Within DFT (PBEsol), WTiS₂Te₂ in P6̄m2, #187 is found to have a computed E_gap of 0.00 eV.

ordered GaP₀.₅As₀.₅ in P3m1, #156 (17% unlike-species pairs, P3m1 ordering) was studied in PBE0@PBE, where its computed E_gap equals 2.45 eV. Experiment gives GaP0.5As0.5 (alloy, F-43m) a band gap of 2.0 eV (300 K).

TiO₂ in Fm3̄m, #225 (constrained to the HfO₂ lattice) was studied in DFT (PBE), where its computed E_g (direct) equals 1.541 eV. Measurements on unstrained TiO2 (anatase, I41/amd) find a smallest direct gap of 3.5 eV.

Within DFT (PBEsol), RuCo₂Ni in P4/mmm, #123 is found to have a V/N of 11.1 Å³/atom.

ordered Cd₀.₂Mg₀.₈O in I4̄m2, #119 ((001) biaxial strain, ε_∥ = -2.4%, ε_⊥ = 0) was studied in DFT (PBEsol) (remark: without LO-TO splitting), where its highest phonon wavenumber at q = 0 (without LO–TO splitting) equals 682 1/cm.

Cs3BrI2 in C2/m (+2% biaxial strain in the (010) plane) was studied in SevenNet-l3i5+D3(BJ) (machine-learned potential), where its V/N equals 46.1 Å³/atom.

InAlO₃ in R32, #155 ((101̄0) plane strained biaxially by -3.6%) was studied in DFT-LDA (remark: doubtful), where its direction-averaged hole mass m_h (harmonic mean) equals 1.416 m₀.

Within RPBE, HfO₂ in P4₂/nmc, #137 (remark: doubtful: it includes the strain energy of another functional's geometry) is found to have an enthalpy of formation of -3.31 eV/atom. As measured, HfO2 (phase not stated) has a formation enthalpy of -1140 kJ/mol (298 K).